compound & space group & case & theory & remark & result & experiment \\
\hline
InP & - & titanium at the indium position (TiIn), 1/16 substitution & mBEEF & doubtful: the run may have ended in a false, metastable or unconverged electronic or spin state & computed widest gap near the Fermi level 1.010 eV; computed gap between filled and empty levels 0.000 eV & undoped InP (zincblende, F-43m): band gap 1.42 eV \\
InBiO$_3$ & Pnma & thallium at the indium position (TlIn), 1/8 substitution & HSE06 & - & computed widest gap near the Fermi level 3.199 eV; computed gap between filled and empty levels 3.199 eV & - \\
andalusite (Al$_2$SiO$_5$) & - & antimony at the silicon position (SbSi), 1/4 substitution & HSE06 & - & computed widest gap near the Fermi level 2.462 eV; computed gap between filled and empty levels 1.623 eV; net spin moment of the cell 1 μB & undoped Al2SiO5 (andalusite, Pnnm): band gap 9.2 eV (300 K, normal-incidence specular reflectance) \\
γ-Si$_3$N$_4$ & - & rhodium at the silicon position (RhSi) (4-fold site), 4.17% Rh doping & DD-RSH-CAM & doubtful & computed widest gap near the Fermi level 1.961 eV; computed gap between filled and empty levels 1.961 eV & undoped Si3N4 (cubic spinel, Fd-3m): band gap 4.8 eV (powder, soft X-ray absorption and emission spectroscopy) \\